hybrid DFT (HSE06) gives 1T-PdTe<sub>2</sub> (-3% (10-10) biaxial strain) (remark: doubtful) a strain energy E<sub>s</sub> of 14.07 meV atom⁻¹.
r2SCAN+D3(BJ) gives triclinic C<sub>5</sub>H<sub>6</sub>N<sub>2</sub>S<sub>5</sub> (P-1) a computed minimum direct band gap of 1.140 eV.
DFT (r2SCAN) predicts that rhombohedral ZrCoO<sub>3</sub> (R-3) has an electron effective mass m* of 2.32 m₀.
r2SCANh gives orthorhombic Ag<sub>2</sub>SiO<sub>3</sub> (P2<sub>1</sub>2<sub>1</sub>2<sub>1</sub>) (uniaxially strained by +1.6% along [010]) a computed minimum direct band gap of 1.824 eV.
DFT (LDA) gives rhombohedral Sn<sub>4</sub>AgAu<sub>3</sub> (R3) a ΔE<sub>f</sub> of -0.12 eV/atom.
HSE06+D3 gives fcc Ar (Fm-3m) a mass per unit volume of 1.542 g/cm3, a mean nearest-neighbor separation of 3.933 Å, a cell parameter a of 5.562 Å and a ⟨d<sub>NN</sub>⟩ (Ar site, 12-fold coordination) of 3.933 Å. When Ar (Fm-3m) is measured, the density is 1.65 g/cm³ (solid, solid) and a = 5.31 Å (fcc, 4 K).
DFT-PBEsol predicts that tetragonal Mn<sub>4</sub>CrNb<sub>5</sub> (P4/mmm) (-3% (001) biaxial strain) has an average volume per atom of 13.4 Å³/atom.
WC gives Cu7Ag (P-6m2) an electronic density of states near the Fermi level (within about 0.2 eV) of 0.351 states/eV per atom.
r2SCAN+D3(BJ) predicts that monoclinic C<sub>4</sub>H<sub>7</sub>I<sub>2</sub>NS<sub>2</sub> (Cc) (under 10 GPa) has a cell parameter a of 14.49 Å, a cell length b of 5.509 Å, a cell length c of 11.19 Å, a mass per unit volume of 3.708 g/cm3, a mean nearest-neighbor separation of 1.374 Å and a smallest first-neighbour distance of iodine of 2.564 Å. Measurements on C4H7I2NS2 (Cc) find a = 16.121, b = 5.95, c = 13.105 Å (293 K, X-ray diffraction, on the paper's own axes).
DFT (r2SCAN) predicts that tetragonal Au<sub>2</sub>Ni<sub>5</sub>Sb (I4/mmm) has a computed VBM–CBM gap of 0.00 eV.
mBEEF gives Ni3Sn-type InNi<sub>3</sub> an electronic density of states near the Fermi level (within about 0.2 eV) of 0.668 states/eV per atom, a spin polarization P close to the Fermi level of -39.01 % and a largest on-site spin moment of 0.441 μB.
DFT (r2SCAN) gives orthorhombic SnAlZnSc (Pmmm) a v<sub>t</sub> (polycrystal) of 2.825 km s⁻¹ and a Debye characteristic temperature from elastic data of 352.8 K.
vdW-DF-C09 gives Ba3RuO5 (Immm) a magnetization M of 0.09 μB/atom.
DFT (LDA) gives Rb2CaMgSb2 (P-4m2) an average volume per atom of 34.4 Å³/atom.
r2SCAN-L gives tetragonal CoHf<sub>2</sub>N<sub>2</sub> (I4/mmm) a computed VBM–CBM gap of 0.00 eV.
DFT (r2SCAN) predicts that rhombohedral Co<sub>8</sub>Mn<sub>4</sub>Ge<sub>3</sub>Si (R-3m) has an electronic density of states near the Fermi level (within about 0.4 eV) of 0.354 states/eV per atom, a spin polarization P close to the Fermi level of 66.10 % and a largest on-site spin moment of 3.252 μB.